Calculated properties

We ran DFT-PBEsol on Ag1 In3 Ni8 [R3m] (at 2.5 GPa) and found that its theoretical Eg is 0.00 eV.
We ran DD-RSH-CAM on ilmenite-type cadmium metastannate (-2% uniaxial strain along [11-20]) and found that its theoretical Eg is 4.04 eV. As measured, unstrained CdSnO3 (ilmenite, R-3) has a band gap of 3.07 eV.
We ran HSE06@PBE on antifluorite magnesium germanide and found that its theoretical Eg is 0.53 eV. When it is measured, the band gap is 0.54 eV (polycrystal).
When Ca4Zr3O10 [I4/mmm] (at 2 GPa) is calculated with hybrid DFT (HSE06), the theoretical Eg is 4.74 eV.
When Ga2 Se1 Te2 [Imm2] (+1.5% uniaxial strain along [100]) is calculated with TASK, the theoretical Eg is 2.11 eV. When unstrained Ga2 Se1 Te2 (defect zincblende with ordered vacancy planes, F-43m) is measured, the band gap is 1.22 eV (optical transmission and reflectance).
When Cu5 U1 [F-43m] is calculated with DFT-PBEsol, the theoretical Eg is 0.00 eV. As measured, it has a band gap of 0 eV (a metal, no gap).
When Au1 Ir3 [P4/mmm] is calculated with DFT (LDA), the theoretical Eg is 0.00 eV.
We ran hybrid DFT (HSE06) on Os3 Si1 [Fm-3m] and found that its theoretical Eg is 0.00 eV.
When La1 Zn5 [F-43m] is calculated with r²SCAN+SOC, the theoretical Eg is 0.00 eV.
When C8H6Se2 [P2_1/c] is calculated with HSE06+D3, the theoretical Eg is 3.28 eV.
We ran DFT (r2SCAN) on Ni1 O8 Pb2 Pd1 [Imm2] (on the lattice of NiPdSn2O8) and found that its theoretical Eg is 0.00 eV.
When ordered TaSi0.5Ge0.5 [Pmmm] is calculated with DFT (LDA), the theoretical Eg is 0.00 eV.
We ran HISS on Fe1 Pd2 Rh1 [I-4m2] and found that its theoretical Eg is 0.00 eV.
We ran hybrid DFT (HSE06) on Ge2 Ir1 Rh1 Sr1 [I-4m2] (+1.5% biaxial strain in the (110) plane, other dimensions held) and found that its theoretical Eg is 0.00 eV.
When Mg3 Rh2 [P-3m1] is calculated with DFT (LDA), the theoretical Eg is 0.00 eV.
When Ba5 Ga5 Sn1 [P-6m2] (+2.4% biaxial strain in the (0001) plane) is calculated with SCAN, the theoretical Eg is 0.00 eV.
We ran BLYP on ilmenite-type ZnTiO3 [R-3] and found that its theoretical Eg is 3.08 eV. Experimentally, it has a band gap of 3.06 eV.
When Cu2NbVO6 [R3] (-4.5% uniaxial strain along [0001]) is calculated with rev-vdW-DF2, the theoretical Eg is 0.70 eV.
We ran GW (G0W0@HSE06) on La4 O12 Ti3 [R-3] and found that its theoretical Eg is 4.98 eV. Experiment gives La4 O12 Ti3 (R-3) an optical gap of 3.9 eV (at an unstated temperature, from a diffuse-reflectance Tauc plot, on a powder).
We ran hybrid DFT (HSE06) on wolframite-type GaTaO4 [P2/c] (+3% biaxial strain in the (001) plane, other dimensions held) and found that its theoretical Eg is 5.02 eV. Measurements on unstrained GaTaO4 (P2/c) find a band gap of 4.61 eV (powder, diffuse reflectance).
When Ga1 O3 Y1 [P4mm] is calculated with TASK, the theoretical Eg is 4.94 eV.
We ran HSE12s on CH4N2Se [P-42_1m] and found that its theoretical Eg is 4.53 eV.
When Be2 S7 Zn5 [R3m] (+3% biaxial strain in the (0001) plane) is calculated with hybrid DFT (HSE06), the theoretical Eg is 3.61 eV.
We ran SCAN0 on Al6 As3 Ga1 Sb4 [R3m] (+3% biaxial strain in the (0001) plane) and found that its theoretical Eg is 1.53 eV.